Simulation summary

1. Cd2Hg3S4Se (Imm2): HSE06 calculated energy gap 0.9 eV
2. Al1 Ca6 Ga1 O2 (Fm-3m, #225): r2SCAN calculated energy gap 0.0 eV
3. Au1 Cs1 Te1 (Cmcm, #63): r²SCANh calculated energy gap 2.5 eV
4. Rh4CuZnGa2 (P4/mmm), P4/mmm order with 100% unlike pairs: vdW-DF-C09 calculated energy gap 0.0 eV
5. Ba3 Cd1 Sn3 Sr3 Zn2 (Imm2, #44): r²SCAN+D3(BJ) calculated energy gap 0.0 eV
6. Ge2S3H2 (R-3), +1.5% biaxial strain in the (0001) plane, other dimensions held: GW (G₀W₀@r²SCAN) calculated energy gap 4.7 eV
7. C18H15IF3NO (P1, #1): DD-RSH-CAM calculated energy gap 6.2 eV
8. Ag1 Al1 S2 (P3m1, #156): TASK calculated energy gap 3.1 eV; vs experimental value: Ag1 Al1 S2 (chalcopyrite, I-42d): band gap = 3.13 eV
9. Bi2 Ca1 Zn2 (P-3m1, #164): HSE06 calculated energy gap 0.0 eV
10. C6H14N4O4Se2 (P-1, #2): rVV10 calculated energy gap 1.9 eV
11. Ga1 Ru2 Sc3 (P4/mmm, #123), (001) plane strained biaxially by +2%: r2SCAN calculated energy gap 0.0 eV
12. Al2 O6 Pt1 Sn1 (R3, #146): PBEsol calculated energy gap 0.0 eV
13. Ba1 Ca1 O4 Sn1 (Cmc21, #36), in the BaSrSnO4 lattice: evGW0@r²SCAN calculated energy gap 4.5 eV
14. Fr2NiF6 (Fm-3m), +1.5% biaxial strain in the (001) plane: HSE06 calculated energy gap 4.5 eV
15. Xe (Im-3m, #229), [001], [110] shear strain component = +3.6%: r2SCAN calculated energy gap 6.9 eV; vs experimental value: Xe (solid): band gap = 9.3 eV (solid, at zero pressure)
16. cubic BaTiO3, (001) plane strained biaxially by -1.6%: r²SCAN+SOC calculated energy gap 2.2 eV; vs experimental value: unstrained BaTiO3 (Pm-3m): band gap = 3.41 eV (thermal gap from high-temperature equilibrium conductivity (above 600 C), conductivity minimum vs PO2)
17. Au1 Ge2 Pd8 (C2/m, #12), (001) plane strained biaxially by +3%: vdW-DF calculated energy gap 0.0 eV
18. Al1 Au4 Ga3 O8 (P1, #1): GW (G₀W₀@HSE06) calculated energy gap 1.6 eV
19. Ni3 O5 Sr2 (Cmmm, #65): r2SCAN calculated energy gap 0.0 eV
20. Cd1 O3 Pb1 (R-3, #148), in the CdSnO3 lattice: HSE06 calculated energy gap 1.5 eV
21. O4 Ti1 Zr1 (P2/c, #13), (010) plane strained biaxially by -1%: mBJ calculated energy gap 4.0 eV; vs experimental value: unstrained O4 Ti1 Zr1 (alloy, Pbcn): band gap = 3.65 eV (diffuse reflectance at room temperature)
22. Al2 Ga1 O6 Sc1 (P-3m1, #164): GW (G₀W₀@PBE) calculated energy gap 5.4 eV
23. N-Nb2O5 (C2/m, #12), (001) plane strained biaxially by -2%: HSE06 calculated energy gap 3.3 eV; vs experimental value: unstrained Nb2O5 (phase not stated): band gap = 3.48 eV
24. Ag2 S1 Se5 Ta2 (Cm, #8): r2SCAN calculated energy gap 0.0 eV